| crystal | space group | system | functional | remark | result | experiment |
|---|---|---|---|---|---|---|
| Ba4Pt2AuZn | P-6m2 | - | HSE06 hybrid DFT | - | V/N 39.9 A^3/atom | - |
| Ca2Nb2O7 | C2/m | - | GGA-PBEsol | - | V/N 15.8 A^3/atom | Ca2Nb2O7 (Pna21): volume 12.72 Å³/atom (diffraction) |
| PbHfO3 | Ima2 | +1.5% shear, axes [001] and [010] | HSE06 hybrid DFT | - | mean nearest-neighbour (NN) spacing 2.112 angstrom; shortest O nearest-neighbour distance 2.019 angstrom; longest O–neighbour distance in the first coordination sphere 2.514 angstrom | - |
| Fe2Co5Zn | I4/mmm | - | MACE-MPA-0 (machine-learned potential) | - | V/N 11.7 A^3/atom | - |
| CuInC4N4 | P-43m | - | HSE06 hybrid DFT | - | ρ 2.072 g/cc; mean nearest-neighbour (NN) spacing 1.336 angstrom; cell parameter a 6.094 angstrom; mean In-site bond distance (CN = 4) 2.150 angstrom | - |
| Ca2Ni2Cu | Immm | - | r2SCAN meta-GGA | - | computed E_gap 0.00 eV | - |
| Zr3TiO8 | I-42m | - | HLE17 | - | harmonic average of the effective mass of holes over crystal directions 1.882 m_0 | - |
| MgPd5Al2 | I4/mmm | - | GAM | - | V/N 15.5 A^3/atom | - |
| La2PdAs2 | P6_3/mmc | +2% (0001) biaxial strain | r2SCAN meta-GGA | - | V/N 26.0 A^3/atom | - |
| AgIn2BiSe2 | I-4m2 | - | GGA-PBEsol | - | V/N 30.6 A^3/atom | - |
| La8Sb3As2S3 | C2/m | -0.5% uniaxial strain along [001] | r2SCAN meta-GGA | - | cell parameter a 15.23 angstrom; b-axis lattice constant 8.855 angstrom; c-axis length 8.775 angstrom; ρ 5.894 g/cc; mean nearest-neighbour (NN) spacing 3.089 angstrom; shortest La nearest-neighbour distance 3.043 angstrom | - |
| Mg8Al | I4/mmm | - | mBEEF | - | V/N 21.6 A^3/atom | - |
| Ca3SrTa2O9 | P-3m1 | - | GGA-PBEsol | doubtful | harmonic average of the effective mass of holes over crystal directions 1.725 m_0 | - |
| Cu2GaAlSe4 | Ama2 | - | PET-OMat-S (machine-learned potential) | - | heat of formation -0.51 eV atom⁻¹ | - |
| PoSe2 | C2/m | - | HSE06+D3(BJ) | - | computed min. direct gap 0.882 eV; Hill shear modulus 24.67 GPa; VRH-averaged elastic modulus E 61.58 GPa; ν (Hill average) 0.248 | - |
| Nb7Mo | I4/mmm | - | GFN1-xTB (tight binding) | without LO-TO splitting | highest Γ-point phonon frequency 177 cm-1 | - |